Computed values

| compound | space group | system | functional | computed bandgap [eV] | measured |
|---|---|---|---|---|---|
| Hf2RuAu6 | C2/m | (100) surface, 12.0 Å slab | HSE12s | 0.00 | - |
| IrNiCu2 | P4mm | (110) surface, 5.5 Å slab | DFT-HSE06 | 0.00 | - |
| Ta6WMo5 | Immm | (001) surface, 20.3 Å slab | DFT-HSE06 | 0.00 | - |
| AlIn3N3As | Pm | - | DFT (LDA) | 0.00 | - |
| ZrNbN | P4/nmm | (100) surface, 8.2 Å slab | DFT-r2SCAN | 0.00 | - |
| Ta2SnO6 | C2/c | - | DFT-HSE06 | 3.13 | - |
| SrNi2Si | Pmmn | (100) surface, 6.0 Å slab | SG4 | 0.00 | - |
| Pd2Au3Sn2 | C2/m | - | v2-sregTM | 0.00 | - |
| La3NTeSe | P21/m | (010) surface, 8.4 Å slab | DFT-HSE06 | 0.00 | - |
| GeTe | P4/m | (110) surface, 13.8 Å slab | DFT-HSE06 | 0.22 | bulk GeTe (R3m): optical gap = 0.8 eV (crystalline, approximate absorption edge, probably Burstein-shifted above the true gap) |
| HfSe2I2 | P-1 | - | BEEF-vdW | 1.39 | - |
| In5Ge | - | (010)-oriented film, ~8 Å thick | DFT-HSE06 | 0.00 | - |
| ZrMoSi | Pnma | (001) surface, 12.3 Å slab | HSE03 | 0.00 | - |
| Zr2NbVO8F2 | Cm | - | MS2 | 3.41 | - |
| MgSbTe2Br | C2/m | - | HSEsol | 1.75 | - |
| Ba2Ag2AsSb | Amm2 | - | optB88-vdW | 0.00 | - |
| Sc2RhZn | Fm-3m | (110) surface, 4.6 Å slab | r2SCAN+rVV10 | 0.00 | - |
| Sn2Si5C | I-4 | - | DFT-HSE06 | 0.88 | - |
| InGa3 | I4/mmm | (100) surface, 10.2 Å film | DFT-HSE06 | 0.00 | - |
| ordered InAs0.4Sb0.6 | Imm2 | (010) surface, 11.2 Å slab | DFT-r2SCAN | 0.68 | bulk InAs0.4Sb0.6 (alloy, F-43m): optical gap = 0.1 eV (298 K, approximate composition of gap minimum; may be raised by Moss-Burstein shift, optical absorption) |
| Y3AgZn2 | P4/mmm | - | DFT-HSE06 | 0.00 | - |
| In5NP2As2 | Cm | (010) surface, 8.2 Å film | DFT-HSE06 | 1.53 | - |
| MgLaAg2 | P63/mmc | - | DFT-HSE06 | 0.00 | - |
| ordered PbSe0.5Te0.5 | R3m | (11-20) surface, 6.5 Å slab | HSEsol | 1.45 | bulk PbSe0.5Te0.5 (alloy, Fm-3m): band gap = 0.3 eV (300 K, optical gap) |
| WCu4Al3 | P4/mmm | (110) surface, 9.7 Å slab | DFT-HSE06 | 0.00 | - |
| HfZrN | P2/m | - | DFT-HSE06 | 0.00 | - |
| MgCd5La8Ge2 | I4/mmm | - | DFT-r2SCAN | 0.00 | - |
| WMo8 | I4/mmm | (101) surface, 8.9 Å slab | DFT-HSE06 | 0.00 | - |
| AgCuAlInTe4 | I-4 | - | DFT-HSE06 | 1.01 | - |
| HgSe | Pmmn | (100) surface, 6.5 Å film | DFT-HSE06 | 1.42 | bulk HgSe (F-43m): band gap = 0.0 eV (zero-gap material) |
| Au2Cu3Al2 | - | (001)-oriented film, thickness t ≈ 13 Å (ordered-cell indices), Ga substitution at the outermost Al sites | HISS | 0.00 | - |
| SrNiSO2 | Cmcm | - | DFT-HSE06 | 0.75 | - |